{"formula": "Ga2PdRu", "sg": "Fm-3m", "xc": "PET-OMat-S (machine-learned potential)", "cell volume per atom [Å3/atom]": 14.3}
{"formula": "As2MoNb", "sg": "Pc", "xc": "HSE", "cell volume per atom [Å3/atom]": 16.5}
{"formula": "O6Ta2V", "sg": "Cm", "xc": "MACE-MPA-0 (machine-learned potential)", "cell volume per atom [Å3/atom]": 12.0, "lab value": "O6Ta2V (P42/mnm): volume 11.05 Å³/atom (diffraction)"}
{"formula": "Cr4Mo2TaV", "sg": "P-4m2", "xc": "MACE-MPA-0 (machine-learned potential)", "cell volume per atom [Å3/atom]": 13.9}
{"formula": "Rh3Ti", "sg": "Pmmn", "xc": "PET-MAD-S 1.6 (machine-learned potential)", "cell volume per atom [Å3/atom]": 14.1, "lab value": "Rh3Ti (Pm-3m): volume 13.96 Å³/atom (diffraction)"}
{"formula": "CN7V8W4Zr4", "sg": "Fmm2", "xc": "GGA-PBEsol", "cell volume per atom [Å3/atom]": 11.7}
{"formula": "Al6Ir5", "sg": "Immm", "xc": "r²SCAN", "cell volume per atom [Å3/atom]": 14.3}
{"formula": "FeHfNi4", "sg": "R3m", "xc": "r²SCAN", "cell volume per atom [Å3/atom]": 12.4}
{"formula": "Pt5WZn4", "sg": "P4/mmm", "xc": "r2SCAN+rVV10", "cell volume per atom [Å3/atom]": 14.2}
{"formula": "MgOSn2Sr5", "sg": "Cm", "xc": "GGA-PBEsol", "cell volume per atom [Å3/atom]": 29.3}
{"formula": "As6BiGa6In2P", "sg": "Pm", "xc": "PET-OMat-S (machine-learned potential)", "cell volume per atom [Å3/atom]": 26.0}
{"formula": "Ca3Pd2Sr2", "sg": "P-1", "xc": "r²SCAN", "cell volume per atom [Å3/atom]": 32.7}
{"formula": "CCuGaLaOs2", "sg": "P4mm", "xc": "r²SCAN", "cell volume per atom [Å3/atom]": 15.7}
{"formula": "Zn2In4Se5S3", "sg": "Pm", "xc": "rev-vdW-DF2", "cell volume per atom [Å3/atom]": 25.3}
{"formula": "SrPd4Si4", "sg": "I4/m", "xc": "PET-OMat-S (machine-learned potential)", "cell volume per atom [Å3/atom]": 18.2}
{"formula": "Al6Fe5Ni", "sg": "Cmmm", "xc": "GGA-PBEsol", "cell volume per atom [Å3/atom]": 11.5}
{"formula": "Au5PdV2", "sg": "I4/mmm", "xc": "r²SCAN", "cell volume per atom [Å3/atom]": 16.7}
{"formula": "MoNi3Ru4", "sg": "Pmm2", "xc": "r2SCAN+rVV10", "cell volume per atom [Å3/atom]": 12.6}
{"formula": "ordered In0.2Ga0.8P0.8As0.2", "sg": "Cm", "xc": "r²SCAN", "cell volume per atom [Å3/atom]": 21.7}
{"formula": "O5OsPRu", "sg": "C2/c", "xc": "GGA-PBEsol", "cell volume per atom [Å3/atom]": 11.4}
{"formula": "BiGaLaSb", "sg": "C222_1", "xc": "r²SCAN", "cell volume per atom [Å3/atom]": 29.1}
{"formula": "As4CdIn4Se", "sg": "R3m", "xc": "r²SCAN", "cell volume per atom [Å3/atom]": 28.6}
{"formula": "GaPb7Sn", "sg": "P312", "xc": "PET-MAD-S 1.6 (machine-learned potential)", "cell volume per atom [Å3/atom]": 29.9}
{"formula": "BiGe2Sb3Se8", "sg": "Pm", "xc": "r2SCAN+rVV10", "cell volume per atom [Å3/atom]": 26.4}
{"formula": "BaBiPt", "sg": "P6_3/mmc", "xc": "r²SCAN", "cell volume per atom [Å3/atom]": 31.6}
{"formula": "GePb3Se2Sn4Te6", "sg": "Pm", "xc": "GGA-PBEsol", "cell volume per atom [Å3/atom]": 30.2}
{"formula": "Au5Cu4", "sg": "I4/mmm", "xc": "GGA-PBEsol", "cell volume per atom [Å3/atom]": 14.6}
{"formula": "Ag4Au5Zn", "sg": "P4/mmm", "xc": "GGA-PBEsol", "cell volume per atom [Å3/atom]": 16.5}
{"formula": "Ga2In4P5Sb", "sg": "C2/m", "xc": "HSE", "cell volume per atom [Å3/atom]": 20.5}
{"formula": "AgK2Rb3Sb2", "sg": "R-3m", "xc": "GGA-PBEsol", "cell volume per atom [Å3/atom]": 38.2}
{"formula": "GeNi6Sc2", "sg": "C2/m", "xc": "SevenNet-0 (machine-learned potential)", "cell volume per atom [Å3/atom]": 13.6}
{"formula": "NPSc2", "sg": "P4/mmm", "xc": "DFT-LDA", "cell volume per atom [Å3/atom]": 14.4}